Crystal; Symmetry; System; expt.; Theory; Remark; Result
KAg11V4O16; Pbca; -; -; revPBE; -; V/N 16.2 Å³ per atom
zirconium triselenide (ZrSe₃); P2₁/m; on the r2SCAN+rVV10 structure; optical gap 1.25 eV (ZrSe3 type); HISS; -; calculated band gap E_g 1.39 eV
h-yttrium manganite; P6₃cm; -; -; PBEsol; -; formation energy from the elements -2.70 eV atom⁻¹
cubic barium zirconate; -; -; volume 14.73 Å³/atom (diffraction); revPBE+D3; -; V/N 14.9 Å³ per atom
rutile nickel fluoride; -; -; a = 4.651, c = 3.084 Å (tetragonal); HSEsol; -; "lattice parameter a 4.615 Å; lattice parameter c 3.043 Å"
TlAgTe2; I-4m2; -; a = 3.92, c = 15.22 Å (298 K); OFR2; -; "lattice parameter a 3.516 Å; lattice parameter c 18.529 Å"
inverse spinel nickel ferrite; Imma; -; NiFe2O4 (trevorite, Fd-3m): formation enthalpy -258.1 kcal/mol; revPBE+D3; D3 may have made this false; formation energy from the elements -1.12 eV atom⁻¹
cubic cobalt(II) oxide; Fm3̄m; -; ordered moment 3.8 μB (for Co, bulk); B3LYP; -; spin moment per Co atom 2.58 Bohr magnetons
η-Ni₃Ti; -; -; -; r2SCAN+D4; -; "orientation-averaged shear modulus G 110 GPa; E (polycrystalline average) 283 GPa; Poisson coefficient ν in the isotropic approximation 0.284; elastic constant C11 378 GPa; elastic constant C12 151 GPa; elastic constant C13 126 GPa"
AlB2-type hafnium diboride; -; -; -; LAK; -; "elastic constant C33 476 GPa; elastic constant C44 274 GPa; elastic constant C66 284 GPa"
arsenic triiodide (AsI₃); R3̄; -; a = 7.19, c = 21.38 Å (DO5); r2SCAN+D4; -; "lattice parameter a 7.238 Å; lattice parameter c 20.978 Å"
NaCrSi2O6; C2/c; -; -; rVV10; -; calculated direct band gap 2.24 eV